When ZrGeO4 (space group P-4m2) is calculated with DFT (LDA), the electron effective mass m* is 0.25 m₀. When Ti4FeMnO8 (space group F-43m) is calculated with DFT (r2SCAN) (remark: doubtful), the mean density of states in a window of roughly ±0.4 eV centred on EF is 0.494 states/eV per atom, the near-EF spin polarization is -84.95 % and the maximum spin magnetic moment on a single atom is 4.332 μ_B. We ran DFT-PBEsol on AgIrRu2 (space group Pmm2) ((001) biaxial strain, ε = +1%) and found that its cell volume per atom is 14 Å³/atom. We ran rVV10 on rock-salt SnS (space group Fm-3m) and found that its bulk elastic modulus is 55 GPa. When SnS (Pnma) is measured, the bulk modulus is 36.6 GPa (synchrotron powder XRD under pressure). We ran MACE-MPA-0 (machine-learned potential) on VZrSi2 (space group Pmmm) and found that its cell volume per atom is 15 Å³/atom. We ran DFT (r2SCAN) on Bi3Sb2Te5 (space group R-3m) (pressure: 6 GPa) and found that its calculated bandgap energy is 0.0 eV. When MoSSe (space group P-6m2) (-0.5% uniaxial strain along [0001]) is calculated with DFT (LDA), the calculated Eg^dir is 0.971 eV. We ran DFT (LDA) on MoSeTe (space group P-6m2) ((0001) biaxial strain, ε = +1.2%) and found that its calculated bandgap energy is 0.4 eV.